Computed values

Crystal; Symmetry; Case; experiment; Functional; Remark; Formation energy [eV/atom]
orthorhombic Ba₂AuO₃; Immm, orthorhombic; -; -; HSE06; -; -1.80
rhombohedral PtAlO₂; R3̄m, rhombohedral; -; -; r2SCAN; -; -2.20
monoclinic TaPt₂Se₅Te; Cm, monoclinic; -; -; r2SCAN+D3(BJ); -; -0.49
orthorhombic Sr₂Al₃; Fdd2, orthorhombic; -; -; r2SCAN; -; -0.23
K6H4IBr; C2/m; -; -; PBEsol; -; -0.69
rhombohedral BaZrO₃; R3̄, rhombohedral; -; BaZrO3 (Pm-3m): formation enthalpy -1780 kJ/mol (298 K, Barin's thermochemical tables); PBEsol; -; -3.27
rhombohedral LiZnSH; R3̄m, rhombohedral; -; -; MS0; -; -0.67
cubic SrHfF₆; Fm3̄m, cubic; started as R-3; -; HSE06; doubtful: it includes the strain energy of another functional's geometry; -4.05
hexagonal CaAgSb; P6₃mc, hexagonal; -; -; r2SCAN; -; -0.80
rhombohedral Pd₆Te₃Se; R3, rhombohedral; -; -; MACE-MPA-0 (machine-learned potential); -; -0.37
monoclinic MgGa₄O₇; C2/c, monoclinic; -; -; MACE-MPA-0+D3(BJ) (machine-learned potential); -; -2.22
tetragonal LaZn₃In; I4mm, tetragonal; -; -; SevenNet-l3i5 (machine-learned potential); -; -0.35
tetragonal Ba₅CaGa₂O₂; I4/mmm, tetragonal; -; -; SevenNet-l3i5 (machine-learned potential); -; -1.20
Nb2Mo4IrAl; Pm; -; -; PET-OMAD-S (machine-learned potential); -; -0.25
monoclinic Mg₂Zn₂SnPbO₈; C2/m, monoclinic; -; -; r2SCAN; -; -1.93
rhombohedral SrZnO₂; R3̄m, rhombohedral; -; -; PBEsol; -; -2.04
trigonal PtB; P3̄m1, trigonal; -; -; r2SCAN; -; -0.21
cubic ZrAg₂In; F4̄3m, cubic; -; -; rMS-RPBEl; -; -0.14
rhombohedral CsRhTe₂; R3̄m, rhombohedral; -; -; LAK; -; -0.70
hexagonal Ba₂AgCuSb₂; P6̄m2, hexagonal; -; -; r2SCAN; -; -0.87
monoclinic Rb₂Cs₂ThO₄; C2/m, monoclinic; -; -; SevenNet-l3i5 (machine-learned potential); -; -2.01
orthorhombic ScGaAl₂N₄; Cmmm, orthorhombic; -; -; PET-OMat-S (machine-learned potential); -; -1.04
tetragonal WPt₃Zn₂; P4/mmm, tetragonal; -; -; AM05; -; -0.46
ScAu2Ga4; R-3m; -; -; SevenNet-0 (machine-learned potential); doubtful: it relaxed to a cell whose proportions differ from the given one's by over 8%; -0.43